First-principles data

compound & symmetry & case & method & remark & cell volume per atom [Å³ per atom] & expt. \\
\hline
beta-Sn & - & pressure: 1 GPa & GGA-PBEsol & - & 26.3 & Sn (I41/amd) at ambient pressure: volume = 27.05 Å³/atom (diffraction) \\
rhombohedral SnMn$_{3}$N & R$\bar{3}$m, rhombohedral & pressure: 4 GPa & GGA-PBE & - & 12.2 & - \\
hexagonal ReNbS$_{4}$ & P$\bar{6}$m2, hexagonal & - & DFT-LDA & - & 17.1 & - \\
SrCeCuO4 & I4mm & - & SevenNet-l3i5 (machine-learned potential) & - & 13.4 & - \\
Cd7ZnS8 & P3m1 & - & PET-OMat-S (machine-learned potential) & - & 25.4 & - \\
2H-AlP & - & - & DFT-LDA & - & 20.0 & - \\
Co2AgAl & P-6m2 & - & GGA-PBE & - & 13.4 & - \\
tetragonal Sc$_{2}$YLaO$_{6}$ & P4/mmm, tetragonal & - & SevenNet-0 (machine-learned potential) & - & 13.3 & - \\
wurtzite AlN & P6$_{3}$mc, hexagonal & - & MACE-MPA-0 (machine-learned potential) & - & 10.7 & volume = 10.43 Å³/atom (diffraction) \\
Pb3SiC2 & P3m1 & at 3 GPa & GGA-PBE & - & 20.1 & - \\
rhombohedral Ga$_{2}$InScO$_{6}$ & R3, rhombohedral & (0001) biaxial strain, ε = +1.6% & MACE-MPA-0 (machine-learned potential) & - & 11.4 & - \\
wurtzite CdO & P6$_{3}$mc, hexagonal & (11$\bar{2}$0) biaxial strain, ε = +2% & PET-OMat-S (machine-learned potential) & - & 17.3 & unstrained CdO (Fm-3m): volume = 12.94 Å³/atom (diffraction) \\
trigonal ordered ZnS$_{0.75}$Se$_{0.25}$ & P3m1, trigonal & - & PET-OMAD-S (machine-learned potential) & - & 20.0 & - \\
rhombohedral InTlS$_{3}$ & R3m, rhombohedral & - & DFT-LDA & - & 21.5 & - \\
rhombohedral InYN$_{2}$ & R$\bar{3}$m, rhombohedral & - & GGA-PBE & - & 13.8 & - \\
monoclinic Cr$_{5}$Te$_{8}$ & C2/m, monoclinic & (001) biaxial strain, ε = +1% & DFT-LDA & - & 22.5 & - \\
rhombohedral Ni$_{2}$CoRu$_{2}$Si$_{10}$ & R3m, rhombohedral & pressure: 8 GPa & GGA-PBEsol & - & 13.0 & - \\
rhombohedral Nb$_{2}$Ti$_{3}$N$_{5}$ & R$\bar{3}$m, rhombohedral & pressure: 3 GPa & MACE-MPA-0 (machine-learned potential) & - & 9.9 & - \\
cubic PbCoAg$_{2}$ & Fm$\bar{3}$m, cubic & - & PET-OMat-S (machine-learned potential) & not the ground state & 19.1 & - \\
monoclinic NbTaLi$_{2}$O$_{6}$ & C2, monoclinic & under uniaxial strain of +0.5% in the [010] direction & MACE-MPA-0 (machine-learned potential) & - & 12.7 & - \\
rhombohedral AgIr$_{8}$La$_{3}$ & R3m, rhombohedral & (0001) biaxial strain, ε = +0.75% & PET-MAD-S 1.6 (machine-learned potential) & - & 18.8 & - \\
tetragonal ordered GaP$_{0.5}$Sb$_{0.5}$ & P$\bar{4}$m2, tetragonal & (001) biaxial strain, ε = +1.5% & PET-MAD-S 1.6 (machine-learned potential) & - & 24.7 & - \\
monoclinic TiCrCN & Cm, monoclinic & (001) biaxial strain, ε = +1.2% & MACE-MPA-0 (machine-learned potential) & - & 8.9 & - \\
orthorhombic Sn$_{2}$Co$_{3}$Mn$_{3}$ & Amm2, orthorhombic & (001) biaxial strain, ε = -3% & r²SCAN & doubtful & 14.4 & - \\
HfSn3O8 & C2/m & - & PET-OMat-S (machine-learned potential) & - & 12.7 & - \\
trigonal MoTaS$_{3}$Se & P3m1, trigonal & (0001) biaxial strain, ε = +1% & rev-vdW-DF2 & - & 19.8 & - \\
VW2CN2 & Cm & -1.5% biaxial strain in the (010) plane & GGA-PBE & - & 9.6 & - \\
monoclinic Sb$_{4}$Bi$_{3}$Br$_{3}$ & C2/m, monoclinic & pressure: 4 GPa & PET-OMAD-S (machine-learned potential) & - & 28.5 & - \\
trigonal TiWS$_{2}$Se$_{2}$ & P3m1, trigonal & pressure: 6 GPa & r2SCAN+rVV10 & - & 18.1 & - \\
karelianite (V$_{2}$O$_{3}$) & - & - & RPBE & - & 10.0 & volume = 9.86 Å³/atom (diffraction) \\
hexagonal Cu$_{5}$Nb & P6$_{3}$22, hexagonal & - & GGA-PBE & - & 13.1 & - \\
half-Heusler HfNiSn & F-43m & -4.5% uniaxial strain along [111] & GGA-PBE & - & 18.7 & unstrained HfNiSn (F-43m): volume = 18.77 Å³/atom (diffraction) \\